Within HSEsol, an ultrathin sheet of rhombohedral GeSb<sub>2</sub>SeTe<sub>3</sub> [R3m] (1L nanosheet) (remark: doubtful) is found to have an electron affinity of 4.91 eV.
the trigonal Hg3SSeTe(11-20) surface [P3m1, no. 156] (8.9 Å thin film) was studied in PBE, where its electron affinity equals 4.60 eV.
The (110) surface of zinc-blende AlAs [F-43m] (12.2 Å film) was studied in HSE06+D3(BJ), where its electron affinity equals 4.09 eV. In experiments on AlAs (zincblende, F-43m), the electron affinity is 3.51 eV (298 K).
Within LDA, a sheet of alpha-GeSe [Pnma] (1 layer) is found to have an electron affinity of 3.54 eV. In the lab, GeSe (Pnma) shows an electron affinity of 4.27 eV (ionisation energy less the band gap).
Within PBEsol, a (010)-oriented monoclinic AlAsN<sub>2</sub>O surface [Cc] (slab thickness = 8.7 Å) is found to have an electron affinity of 4.27 eV.
Within LDA, an ultrathin sheet of hexagonal indium(II) sulfide [P6<sub>3</sub>/mmc] (thickness of 3 layers) is found to have an electron affinity of 5.13 eV.
Within rev-vdW-DF2, a (001)-oriented rock-salt lead monotelluride surface (slab thickness = 19.3 Å) is found to have an electron affinity of 3.82 eV. When PbTe (Fm-3m) is measured, the electron affinity is 4.6 eV (photoemission).
Within PBE, the (010) surface of Cd2SnO4 [Pbam] (9.9 Å film) is found to have an electron affinity of 5.22 eV.
Within PBE, a (11-20)-oriented hexagonal TiSiC<sub>2</sub> surface [P6<sub>3</sub>mc] (slab thickness = 6.4 Å) is found to have an electron affinity of 3.45 eV.
A (11-20)-oriented film of strontium nitride fluoride (thickness ≈ 8 Å, indexed as {110} in the underlying cubic cell, Cl substituted for the outermost F) was studied in PBE+D3(BJ), where its electron affinity equals 1.61 eV.
a (100)-oriented orthorhombic ordered Sn<sub>0.5</sub>Ge<sub>0.5</sub>O<sub>2</sub> surface [Cmmm] (slab thickness = 6.5 Å) was studied in HSE06@PBE, where its electron affinity equals 6.85 eV.
Within PBE+D3(BJ), a (110)-oriented film of copper monochloride (film thickness ~9 Å) is found to have an electron affinity of 4.02 eV.
An ultrathin sheet of 2H-gallium monosulfide (thickness of 2 layers) was studied in LDA, where its electron affinity equals 4.03 eV.
Within PBE+D3(BJ), an ultrathin sheet of rhombohedral indium(II) telluride [R3m] (1L nanosheet) is found to have an electron affinity of 3.80 eV.
Within RPBE, a (110)-oriented film of ordered Sc<sub>0.5</sub>Al<sub>0.5</sub>N (thickness ≈ 8 Å, indexed as {100} in the underlying cubic cell, Lu substituted for the outermost Sc) is found to have an electron affinity of 1.68 eV.
An ultrathin sheet of aurivilliusite (Hg<sub>2</sub>OI) (1L nanosheet) was studied in PBE+D3(BJ) (remark: doubtful: the cell's symmetry or starting geometry may have kept it from a lower structure), where its electron affinity equals 4.20 eV.
Within PBE, a (010)-oriented orthorhombic hafnium(IV) silicate surface [Cmmm] (slab thickness = 9.8 Å) is found to have an electron affinity of 5.67 eV.
Within HSE06@PBE, a (001)-oriented monoclinic InGaAlN<sub>3</sub> surface [P2<sub>1</sub>] (slab thickness = 4.9 Å) is found to have an electron affinity of 4.26 eV.
a (001)-oriented clinopyroxene magnesium metagermanate surface [C2/c] (slab thickness = 7.7 Å) was studied in PBE, where its electron affinity equals 4.66 eV.
Within r2SCAN, an ultrathin sheet of tetradymite-type Sb<sub>2</sub>SeTe<sub>2</sub> (thickness of 3 layers) is found to have an electron affinity of 4.30 eV.
A (11-20) film of GaAlPSb (about 8 Å thick (on the ordered crystal's own axes), with Bi for the outermost Sb) was studied in PBE, where its electron affinity equals 3.69 eV.
a (010)-oriented monoclinic ordered Ge<sub>0.5</sub>Si<sub>0.5</sub>O<sub>2</sub> surface [P2<sub>1</sub>/c] (slab thickness = 6.6 Å) was studied in HSE06@PBE, where its electron affinity equals 5.22 eV.
a (11-20)-oriented rhombohedral ordered CdSe<sub>0.5</sub>Te<sub>0.5</sub> surface [R3m] (slab thickness = 11.1 Å) was studied in MS2, where its electron affinity equals 4.08 eV.
Within PBE, an ultrathin sheet of platinum ditelluride is found to have an electron affinity of 4.01 eV.